Q: What does LDA give for AgGa2AsTe2 [I-4m2]?
A: The lowest Γ-point phonon frequency excluding acoustic modes (imaginary reported as negative) is 32.50 cm⁻¹.

Task: estimate the r²SCAN result for Mn2FeNi [Pmm2, no. 25] (under 2 GPa pressure).
Answer: V/N 10.2 A^3/atom

Task: estimate the GGA-PBEsol result for BaMgCuAs2 [I-4m2, no. 119].
Answer: C33 58.03 GPa, C44 33.12 GPa, orientationally averaged unscreened plasma frequency 3.424 eV, basal-plane Drude plasma energy ħω_p 3.180 eV, unscreened plasma frequency along c 3.867 eV and directionally averaged resistivity–mean free path product 21.24 10⁻¹⁶ Ω m²

Task: estimate the SCAN result for C15 NbCo2 ((001) in-plane biaxial strain of +2%).
Answer: density of electronic states g(E) within roughly 0.2 eV on either side of the Fermi level 1.519 states/eV per atom

Q: What does HSE give for Na2NiO2 [R-3m, no. 166] (remark: doubtful: it relaxed to a cell whose proportions differ from the given one's by over 8%)?
A: The maximum local spin moment is 1.730 μ_B.

Q: What does LDA give for In4BNP4 [R3m, no. 160]?
A: The calculated band gap is 0.00 eV.

Task: estimate the TM result for Ga2O3 [R3m, no. 160] (remark: doubtful: the cell isn't fully relaxed).
Answer: V/N 10.4 A^3/atom
In the lab, Ga2O3 (C2/m) shows a volume of 10.44 Å³/atom (273 K, diffraction).

Q: What does GGA-PBEsol give for CaF2 [P-62m, no. 189]?
A: The calculated lowest direct bandgap is 6.997 eV.
Experimentally, CaF2 (Fm-3m) has a smallest direct gap of 12.1 eV (far-UV reflectance).

Task: estimate the GGA-PBEsol result for NbRuFe4 [F-43m].
Answer: C44 141.1 GPa, maximum local spin moment 1.466 μ_B, Poisson's ratio from the Hill-averaged bulk and shear moduli 0.274, longitudinal wave velocity of the polycrystalline aggregate 6.389 km/s, polycrystalline shear wave velocity 3.566 km/s and elastic-constant Debye temperature T_D 516.5 K

Task: estimate the HSE result for HfPtNiIn [F-43m].
Answer: density of electronic states g(E) within roughly 0.2 eV on either side of the Fermi level 0.471 states/eV per atom and mean Fermi speed 5.501 10⁵ m/s

Task: estimate the optB88-vdW result for Mg3La [Fm-3m].
Answer: density of electronic states g(E) within roughly 0.2 eV on either side of the Fermi level 0.523 states/eV per atom and mean Fermi speed 5.361 10⁵ m/s

Task: estimate the LDA result for AuGeAs2 [C2/m] (+3% biaxial strain in the (100) plane, other dimensions held).
Answer: calculated band gap 0.00 eV